[r²SCAN+D3(BJ)-ATM] potassium strontium rhodium hydride KSrRhH6 (space group F-43m, no. 216): ε(0) = 7.7
[DFT (PBEsol)] ScTlCl2F4 (space group C2/m, no. 12): ε(0) = 10.5
[r²SCAN+D3(BJ)] calcium tantalum niobium oxide Ca2TaNbO7 (space group Cm, no. 8): ε(0) = 10.0
[DFT (PBEsol)] indium gallium aluminum phosphide InGa3Al2P6 (space group Pmm2, no. 25) (remark: doubtful): ε(0) = 12.3
[DFT (PBEsol)] scheelite-type SrMoO4 (space group I41/a), +1.5% biaxial strain in the (100) plane: ε(0) = 10.2 [experiment: unstrained SrMoO4 (I41/a): static permittivity = 9.49 (ceramic, microwave frequency)]
[DFT (PBEsol)] Zn2CdSSe2 (space group Cm, no. 8) (remark: doubtful): ε(0) = 10.4
[r²SCAN+D3(BJ)] CdHfO3 (space group Cmcm): ε(0) = 27.5
[SG4] intermetallic LiLuPtSn (space group F-43m, no. 216): ε(0) = 24.5
[DFT (PBEsol)] AlGeP (space group Cm) (remark: doubtful): ε(0) = 13.1
[DFT (r2SCAN)] scandium indium gallium nitride Sc3In3GaN7 (space group R3m, no. 160), (0001) biaxial strain, ε = -0.5%: ε(0) = 45.9
[DFT (r2SCAN)] scandium aluminum oxide Sc3AlO6 (space group R-3, no. 148): ε(0) = 13.2
[DFT (PBEsol)] Au2K2RbCsSb2 (space group Pm, no. 6), (001) biaxial strain, ε = -0.5% (remark: doubtful): ε(0) = 13.6
[r²SCAN+D4] Na3Ca3P2Sb (space group P-62m) (remark: doubtful): ε(0) = 22.3
[DFT (PBEsol)] rubidium sodium gallium iodide Rb2NaGaI4 (space group P2/m, no. 10): ε(0) = 9.4
[DFT (PBEsol)] radium zirconium tin oxide Ra2ZrSnO6 (space group Fm-3m, no. 225), (001) biaxial strain, ε = +1%: ε(0) = 25.9
[DFT (PBEsol)] ordered Hf0.5Zr0.5O2 (space group Pmn2_1, no. 31): ε(0) = 26.5 [experiment: Hf0.5Zr0.5O2 (orthorhombic Pca2_1 (ferroelectric), Pca21): static permittivity = 32 (film, 10 nm, 300 K, capacitance-electric field measurement)]
[DFT (PBEsol)] cesium lithium mercury selenide CsLiHgSe2 (space group I-4m2, no. 119) (remark: doubtful): ε(0) = 13.8
[DFT (r2SCAN)] Cd4MgS2Se3 (space group Imm2, no. 44): ε(0) = 9.0
[DFT (PBEsol)] Cd3Ba3SbAs2H3 (space group R3, no. 146), same cell size and shape as Ba3Mg3SbAs2H3 (remark: doubtful): ε(0) = 19.0
[DFT (r2SCAN)] sodium strontium lanthanum selenide NaSr2LaSe4 (space group P2/m, no. 10): ε(0) = 12.9
[DFT (PBEsol)] AlKSiO4 (space group I-4, no. 82), ε_biax = +3.6% in the (110) plane, all other strains zero: ε(0) = 7.3
[DFT (r2SCAN)] SbNO (space group Cc, no. 9), (001) biaxial strain, ε = +0.5%: ε(0) = 7.2
[DFT (LDA)] rock-salt TlBr (space group Fm-3m): ε(0) = 17.2 [experiment: TlBr (BCC, Pm-3m): static permittivity = 29.8 (300 K)]
[DFT (r2SCAN)] Mg4NbBiN6 (space group Cm): ε(0) = 10.6